Formula, Symmetry, Case, Theory, Remark, Result, experiment
Ru2Co2Ni, "P2/m, no. 10", (001) plane strained biaxially by -2%, HSE06, doubtful, volume 12.5 Å³/atom, -
IrCo2Si3, "P4/mmm, no. 123", -, WC, -, density of states within about 0.2 eV of the Fermi level 0.665 states/eV per atom, -
Y4Sn2N, "I4/mmm, no. 139", constrained to the Y4Ge2N lattice, HISS, -, calculated band gap 0.00 eV, -
Ca2LaCu, "P4mm, no. 99", -, mBEEF, -, formation energy -0.04 eV/atom, -
CrB-type VB, Cmcm, -, PBEsol, -, lattice constant a 3.015 Å; lattice constant b 7.970 Å; lattice constant c 2.947 Å; density 5.792 g/cm³; mean distance to the nearest neighbour 1.998 Å, "a = 3.059, b = 8.046, c = 2.971 Å (polycrystal, X-ray diffraction, on the paper's own axes), density 5.6 g/cm³ (specific gravity)"
MgPdGa, "I4mm, no. 107", -, SCAN+rVV10, -, volume 15.5 Å³/atom, -
Mn2AlSi, P4/mmm, -, HSE06, "doubtful: the run may have ended in a false, metastable or unconverged electronic or spin state", elastic constant C11 -512.5 GPa; elastic constant C12 -427.2 GPa; elastic constant C13 -475.8 GPa; elastic constant C33 -173.4 GPa, -
YAuSi, "P-6m2, no. 187", -, SevenNet-l3i5 (machine-learned potential), -, lowest optical phonon at the zone centre (negative if imaginary) 94.63 cm⁻¹, -
Ba2Ni3, "P-3m1, no. 164", -, PBEsol, -, lowest optical phonon at the zone centre (negative if imaginary) 27.73 cm⁻¹, -
TlSbTe2 (thallium antimony telluride), "R3m, no. 160", -, r2SCAN, -, formation energy -0.24 eV/atom, -
Cu4SiGeTe6, "Cm, no. 8", -, optPBE-vdW, -, calculated band gap 0.00 eV, -
HgZn2Te3, "C2, no. 5", -, LDA, -, volume 26.0 Å³/atom, -
Ir5Pt, "P4/mmm, no. 123", -, r2SCAN, -, volume 14.4 Å³/atom, -
CdZn3Se4, "Amm2, no. 38", -, evGW@r2SCAN, -, calculated smallest direct gap 2.583 eV, "CdZn3Se4 (alloy, F-43m): band gap 2.46 eV (film, 15 K, photoluminescence)"
Cu2CdPbS2Se2, "Fmm2, no. 42", -, PBEsol, -, volume 23.1 Å³/atom, -
ZrTaC, R3m, -, PBEsol, -, lowest optical phonon at the zone centre (negative if imaginary) 160.2 cm⁻¹, -